Calculated properties

MACE-MPA-0 (machine-learned potential) gives PtSeTe (P3m1) (remark: doubtful: it relaxed to a cell whose proportions differ from the given one's by over 8%) a volume of 24 Å³/atom.
AM05 predicts that ZrHfGeSiO8 (I-4) (remark: doubtful: it includes the strain energy of another functional's geometry) has an energy of mixing from Zr2GeSiO8 and Hf2GeSiO8 in the I-4 structure of 0.128 meV/atom.
DFT-r2SCAN predicts that a neutral Nb vacancy in ScNbC2 (R-3m) (under -0.5% of biaxial strain in the (0001) plane ({111} on the underlying cubic axes), 28-atom cell, from the pure elements) has a formation energy of 9.6 eV.
PBE+D3 gives the neutral point defect V_{Al} in ordered AlP0.5As0.5 (P-4m2) (32-atom cell) (remark: doubtful: the moment doesn't fit the electron count, so bands are partly filled on this k-mesh) a computed widest gap near the Fermi level of 1.010 eV and a computed gap between filled and empty levels of 0.000 eV.
DFT-r2SCAN predicts that Hg3Cd2ZnTe6 (P1) has a volume of 34 Å³/atom.
DFT-PBEsol predicts that TlCu2Se2 (I4/mmm) has a formation energy of -0.2 eV/atom. Experimentally, it has a formation enthalpy of -118.6 kJ/mol (298 K, EMF of cells with a Cu+ solid electrolyte).
PET-OMAD-S (machine-learned potential) predicts that Pd5Ti3(110) surface (P4/mmm) (7.0 Å film) has a surface energy of 1.6 J/m2.
DFT-PBE gives the neutral point defect V_{Sb} in La5Sb3 (P6_3/mcm) (32-atom cell) a density of states within about 0.4 eV of the Fermi level of 1.152 states/eV per atom.